Computed values

Ir₂VAl (Fm3̄m), cell parameters taken from Mn₂VAl by MVS → net magnetic moment 0.50 μB per atom
MgCu2-type HoAl₂, uniaxially strained by +3.6% along [001] by DFT-LDA (remark: not the ground state; doubtful: the cells may differ in a second way, such as a distortion that only some of them made, so their differences needn't come from the stated change) → net magnetic moment 1.18 μB per atom [observed: unstrained HoAl2 (Fd-3m): saturation moment per atom 3.06 μB (single crystal, 4.2 K, magnetization)]
infinite-layer LaNiO₂, uniaxially strained by +1.6% along [001] by DFT-LDA → net magnetic moment 0.03 μB per atom
Y2Mn2Ga2C (C2/m) by optB88-vdW (remark: doubtful: the result may owe much to the strain of another method's geometry) → net magnetic moment 0.50 μB per atom